When boron sulfide (#36) is calculated with HSE06 hybrid DFT, the calculated Eg^dir is 3.041 eV. When HgZn3STe3 (#160) is calculated with Stillinger-Weber (force field), the bulk elastic modulus is 64 GPa. Experiment gives CsAuO (I4/mmm) a volume of 26.54 Å³/atom (diffraction). When CsAuO (Cmcm) is calculated with MACE-MPA-0 (machine-learned potential) (remark: doubtful: it relaxed to a cell whose proportions differ from the given one's by over 8%), the volume per atom is 34 A^3/atom. We ran MS0 on Sr3MgO (Pm-3m) and found that its calculated Eg is 0.0 eV.